Computed values

Calculations on AgMnIO6 (P312) with r2SCAN+U yield a site magnetic moment (max.) of 2.72 μ_B, a magnetic polarization J of 0.31 T and an energy advantage of parallel spin alignment over the best alternative arrangement of 1 meV per magnetic atom. Calculations on RhPdPt2H (R3m) with r²SCAN (remark: the magnetic order is undecided) yield a site magnetic moment (max.) of 0.65 μ_B, a magnetic polarization J of 0.33 T, an abs((N_↑ − N_↓)/(N_↑ + N_↓)) at EF of 20 % and an energy advantage of parallel spin alignment over the best alternative arrangement of 1 meV per magnetic atom. With r2SCAN+U, we obtain for Mn2O3 (C2/c) a site magnetic moment (max.) of 3.29 μ_B, a magnetic polarization J of 0.00 T and an energy advantage of parallel spin alignment over the best alternative arrangement of -15 meV per magnetic atom. When Mn2O3 (Pbca) is measured, the ordered moment is 3.5 μB (for Mn, 2 K, neutron powder diffraction). With r²SCAN, we obtain for Sc2Cr3Si4 (Pnma) a site magnetic moment (max.) of 2.20 μ_B, a magnetic polarization J of 0.00 T and an abs((N_↑ − N_↓)/(N_↑ + N_↓)) at EF of 0.0 %. Calculations on Nb4FeSi (P4/mcc) with r²SCAN yield a site magnetic moment (max.) of 1.86 μ_B, a magnetic polarization J of 0.00 T, an abs((N_↑ − N_↓)/(N_↑ + N_↓)) at EF of 0.0 % and an energy advantage of parallel spin alignment over the best alternative arrangement of -19 meV per magnetic atom. With r²SCAN, we obtain for Ca2CoH4 (I4/mmm) a site magnetic moment (max.) of 1.19 μ_B, a magnetic polarization J of 0.00 T, an abs((N_↑ − N_↓)/(N_↑ + N_↓)) at EF of 0.0 % and an energy advantage of parallel spin alignment over the best alternative arrangement of -159.9 meV per magnetic atom. With r²SCAN, we obtain for BaMgGa (Pnma) (remark: the magnetic order is undecided) a site magnetic moment (max.) of 0.07 μ_B, a magnetic polarization J of 0.04 T and an abs((N_↑ − N_↓)/(N_↑ + N_↓)) at EF of 26 %. Calculations on RbTa3O6 (P-62m) with r2SCAN+rVV10 yield a site magnetic moment (max.) of 0.18 μ_B, a magnetic polarization J of 0.00 T and an energy advantage of parallel spin alignment over the best alternative arrangement of -65 meV per magnetic atom. With r²SCAN, we obtain for Li4IrH3 (R-3m) a site magnetic moment (max.) of 0.17 μ_B, a magnetic polarization J of 0.03 T, an abs((N_↑ − N_↓)/(N_↑ + N_↓)) at EF of 12 % and an energy advantage of parallel spin alignment over the best alternative arrangement of 0.0 meV per magnetic atom. With r²SCAN, we obtain for VOsP (Pnma) a site magnetic moment (max.) of 1.65 μ_B, a magnetic polarization J of 0.00 T, an abs((N_↑ − N_↓)/(N_↑ + N_↓)) at EF of 0.0 % and an energy advantage of parallel spin alignment over the best alternative arrangement of -88 meV per magnetic atom. Calculations on Mn3SeS2 (I4/mmm) with HSE06+D3 yield a site magnetic moment (max.) of 4.37 μ_B, a magnetic polarization J of 0.00 T and an energy advantage of parallel spin alignment over the best alternative arrangement of -91 meV per magnetic atom. With r2SCAN+rVV10, we obtain for LiCrSe2 (I41/amd) a site magnetic moment (max.) of 2.94 μ_B, a magnetic polarization J of 0.48 T, an abs((N_↑ − N_↓)/(N_↑ + N_↓)) at EF of 99 % and an energy advantage of parallel spin alignment over the best alternative arrangement of 5 meV per magnetic atom. Calculations on Ni3PdN (Pm-3m) with r²SCAN yield a site magnetic moment (max.) of 0.51 μ_B, a magnetic polarization J of 0.40 T, an abs((N_↑ − N_↓)/(N_↑ + N_↓)) at EF of 65 % and an energy advantage of parallel spin alignment over the best alternative arrangement of 19 meV per magnetic atom. With r²SCAN, we obtain for LiZrCoH5 (Imm2) a site magnetic moment (max.) of 0.57 μ_B, a magnetic polarization J of 0.00 T, an abs((N_↑ − N_↓)/(N_↑ + N_↓)) at EF of 0.0 % and an energy advantage of parallel spin alignment over the best alternative arrangement of -18 meV per magnetic atom. Calculations on ScCrC2 (Pmmn) with r²SCAN (remark: the magnetic order is undecided) yield a site magnetic moment (max.) of 1.21 μ_B, a magnetic polarization J of 0.31 T, an abs((N_↑ − N_↓)/(N_↑ + N_↓)) at EF of 3 % and an energy advantage of parallel spin alignment over the best alternative arrangement of 5 meV per magnetic atom. With r2SCAN+rVV10, we obtain for Cr2SeSCl2 (Pmm2) (remark: the magnetic order is undecided) a site magnetic moment (max.) of 2.82 μ_B, a magnetic polarization J of 0.56 T and an energy advantage of parallel spin alignment over the best alternative arrangement of 0.0 meV per magnetic atom. With r²SCAN, we obtain for ScCoH4 (Cmcm) a site magnetic moment (max.) of 1.04 μ_B, a magnetic polarization J of 0.00 T, an abs((N_↑ − N_↓)/(N_↑ + N_↓)) at EF of 0.0 % and an energy advantage of parallel spin alignment over the best alternative arrangement of -112.9 meV per magnetic atom. With r²SCAN, we obtain for rock-salt VN (Fm-3m) a site magnetic moment (max.) of 1.05 μ_B, a magnetic polarization J of 0.00 T, an abs((N_↑ − N_↓)/(N_↑ + N_↓)) at EF of 0.0 % and an energy advantage of parallel spin alignment over the best alternative arrangement of -141 meV per magnetic atom. With r2SCAN+rVV10, we obtain for Zr5NiAl2 (I4/mcm) (remark: the magnetic order is undecided) a site magnetic moment (max.) of 0.31 μ_B, a magnetic polarization J of 0.18 T, an abs((N_↑ − N_↓)/(N_↑ + N_↓)) at EF of 4 % and an energy advantage of parallel spin alignment over the best alternative arrangement of 2 meV per magnetic atom. Calculations on NaNiH3 (Pm-3m) with r²SCAN yield a site magnetic moment (max.) of 0.84 μ_B, a magnetic polarization J of 0.00 T and an energy advantage of parallel spin alignment over the best alternative arrangement of -53 meV per magnetic atom. With r²SCAN, we obtain for CaMnZnP2 (P21/m) a site magnetic moment (max.) of 3.84 μ_B, a magnetic polarization J of 0.00 T and an energy advantage of parallel spin alignment over the best alternative arrangement of -307 meV per magnetic atom. Calculations on KRu2B2 (I4/mmm) with r²SCAN (remark: the magnetic order is undecided) yield a site magnetic moment (max.) of 0.25 μ_B, a magnetic polarization J of 0.07 T, an abs((N_↑ − N_↓)/(N_↑ + N_↓)) at EF of 6 % and an energy advantage of parallel spin alignment over the best alternative arrangement of -0.1 meV per magnetic atom. With r2SCAN+U, we obtain for trirutile LiZnCrF6 (P42nm) (remark: the magnetic order is undecided) a site magnetic moment (max.) of 2.42 μ_B, a magnetic polarization J of 0.36 T and an energy advantage of parallel spin alignment over the best alternative arrangement of 0.0 meV per magnetic atom. Calculations on ThOsSi (P4/nmm) with r²SCAN yield a site magnetic moment (max.) of 0.05 μ_B, a magnetic polarization J of 0.04 T and an abs((N_↑ − N_↓)/(N_↑ + N_↓)) at EF of 79 %. Calculations on CaY2Co2 (R-3m) with r²SCAN yield a site magnetic moment (max.) of 1.59 μ_B, a magnetic polarization J of 0.00 T, an abs((N_↑ − N_↓)/(N_↑ + N_↓)) at EF of 0.0 % and an energy advantage of parallel spin alignment over the best alternative arrangement of -31 meV per magnetic atom. With r²SCAN, we obtain for Gd3B2N4 (Immm) (remark: the magnetic order is undecided) a site magnetic moment (max.) of 6.96 μ_B, a magnetic polarization J of 0.00 T, an abs((N_↑ − N_↓)/(N_↑ + N_↓)) at EF of 0.0 % and an energy advantage of parallel spin alignment over the best alternative arrangement of -9 meV per magnetic atom. Calculations on CrSeI (P42/mmc) with r2SCAN+rVV10 yield a site magnetic moment (max.) of 2.97 μ_B, a magnetic polarization J of 0.45 T and an energy advantage of parallel spin alignment over the best alternative arrangement of 9 meV per magnetic atom. With r2SCAN+rVV10, we obtain for TiAuGa (P63/mmc) a site magnetic moment (max.) of 0.86 μ_B, a magnetic polarization J of 0.00 T, an abs((N_↑ − N_↓)/(N_↑ + N_↓)) at EF of 0.0 % and an energy advantage of parallel spin alignment over the best alternative arrangement of -17 meV per magnetic atom. Calculations on MgZr3Fe8 (R3m) with r²SCAN yield a site magnetic moment (max.) of 2.50 μ_B, a magnetic polarization J of 0.96 T, an abs((N_↑ − N_↓)/(N_↑ + N_↓)) at EF of 8 % and an energy advantage of parallel spin alignment over the best alternative arrangement of 23 meV per magnetic atom. Calculations on Ba3Ir4 (Immm) with r²SCAN yield a site magnetic moment (max.) of 0.23 μ_B, a magnetic polarization J of 0.05 T, an abs((N_↑ − N_↓)/(N_↑ + N_↓)) at EF of 27 % and an energy advantage of parallel spin alignment over the best alternative arrangement of 0.0 meV per magnetic atom. With r²SCAN, we obtain for Sc2ZrIn (P4/mmm) a site magnetic moment (max.) of 0.83 μ_B, a magnetic polarization J of 0.30 T, an abs((N_↑ − N_↓)/(N_↑ + N_↓)) at EF of 12 % and an energy advantage of parallel spin alignment over the best alternative arrangement of 16 meV per magnetic atom. Calculations on LiGdCl4 (I41/a) with r2SCAN+rVV10 (remark: the magnetic order is undecided) yield a site magnetic moment (max.) of 6.97 μ_B, a magnetic polarization J of 0.60 T and an energy advantage of parallel spin alignment over the best alternative arrangement of 0.0 meV per magnetic atom.